First-principles data

AlBN2 in Pm, S substituting for N (4-fold site), 1 in 16
functional: r²SCAN
lattice parameter a: 3.202 Å
lattice constant b: 2.825 Å
cell length c: 4.740 Å
average distance from the dopant site to its 2 nearest neighbors: 1.962 Å
volume change per atom: 5.847 %

1T'-molybdenum(IV) telluride, sheet, 1-layer slab
functional: PBE+D3(BJ)
WF: 4.42 eV
lab value: MoTe2 (1T' (monoclinic), P21/m): work function 4.5 eV (film, UPS)

orthorhombic SnSi₂Ge₃ in Imm2, orthorhombic, (010)-oriented surface, 6.1 Å thick hydrogen-passivated film
functional: PBEsol
electron affinity: 3.36 eV

monoclinic Zr₃LaSi₄ in Pm, monoclinic, -0.75% biaxial strain in the (001) plane, indexed on the ordered cell
functional: LDA
DOS near EF (about ±0.4 eV): 0.460 states/eV per atom

trigonal ordered Cd₀.₅Zn₀.₅Se in P3m1, trigonal, (112̄0)-oriented surface, film thickness 6.2 Å
functional: HSE06@PBE
computed smallest direct gap: 2.785 eV
lab value: bulk Cd0.5Zn0.5Se (alloy, F-43m): band gap 2.1 eV (experimental value quoted from Adachi's 2009 compilation)

rhombohedral sodium bismuth disulfide (NaBiS₂) in R3̄m, rhombohedral, (112̄0)-oriented surface, film thickness 12.2 Å
functional: revPBE+D3(BJ)
electron affinity: 2.90 eV

rhombohedral ordered MgHf₀.₅Zr₀.₅O₃ in R3, rhombohedral
functional: PBE
average electron effective mass: 2.26 mₑ

orthorhombic ordered Mg₀.₂₅Cd₀.₂₅Zn₀.₅O in Amm2, orthorhombic, (010)-oriented surface, film thickness 12.0 Å
functional: PBE
WF: 5.42 eV

C40 NbSi2 in P6222
functional: r²SCAN
DOS near EF (about ±0.2 eV): 0.363 states/eV per atom

4H-stannic sulfide, sheet, 1-layer slab
functional: CHGNet 0.3.0+D3(BJ) (machine-learned potential)
cleaving energy: 0.36 J/m2

C in R-3, (10-11) surface, 13.4 Å film, hydrogen-capped
functional: PBE
ionization potential: 3.91 eV

zinc-blende AlP in F-43m, (110) surface, 9.7 Å film
functional: LDA
remark: doubtful: it includes the strain energy of another functional's geometry
surface formation energy: 1.08 J/m2

monoclinic ordered AlTa₀.₅Nb₀.₅O₄ in Cm, monoclinic
functional: PBEsol
E_f: -2.70 eV per atom

orthorhombic germanium(II) selenide, sheet, 4 monolayers
functional: r²SCAN
ionization potential: 4.71 eV
lab value: GeSe (orthorhombic (GeS-type, Pnma)): ionisation energy 5.47 eV (photoemission)

monoclinic AlNbO4 in C2/m, (100) surface, 11.6 Å film
functional: MACE-MPA-0 (machine-learned potential)
surface formation energy: 1.41 J/m2

hexagonal Ag₃Li in P6₃/mmc, hexagonal
functional: PET-MAD-S 1.6 (machine-learned potential)
mean atomic volume: 16.7 Å³/atom

chalcopyrite CGSe in I4̄2d, tetragonal
functional: HSE06
computed smallest direct gap: 1.300 eV
lab value: band gap 1.68 eV (chalcopyrite)

monoclinic ordered In₀.₅Ga₀.₂₅Al₀.₂₅As in Cm, monoclinic
functional: r²SCAN
remark: doubtful: it includes the strain energy of another functional's geometry
E_f: -0.45 eV per atom

chromium silicon tritelluride (CrSiTe₃), Ag_Cr in a sheet, 1 out of 6
functional: r²SCAN
remark: doubtful
substitutional energy: 1.84 eV

MgPb in Pmma
functional: PBEsol
lattice parameter a: 5.336 Å
lattice constant b: 3.542 Å
cell length c: 5.336 Å
ρ: 7.623 g/cc
average nearest-neighbour interatomic distance: 3.200 Å
shortest interatomic distance d_min: 3.200 Å

Ga3AlSb4 in Cm
functional: LDA
mean atomic volume: 27.9 Å³/atom

rhombohedral dialuminum trisulfide (Al₂S₃) in R3̄c, rhombohedral, S_Al⁰, calculated in a cell of 30 atoms
functional: PBEsol
M_tot per cell: 1 Bohr magnetons
largest local magnetic moment (spin contribution): 0.224 Bohr magnetons

cubic CoVSi in F4̄3m, cubic
functional: HSE06
computed electronic band gap: 1.51 eV

trigonal ordered W₀.₅Mo₀.₅S₁.₅Se₀.₅ in P3m1, trigonal, Nb_W (site 1 of 2), 25% Nb-doped
functional: PBE+D3(BJ)
remark: doubtful: the moment doesn't fit the electron count, so bands are partly filled on this k-mesh
computed occupied-unoccupied gap: 0.000 eV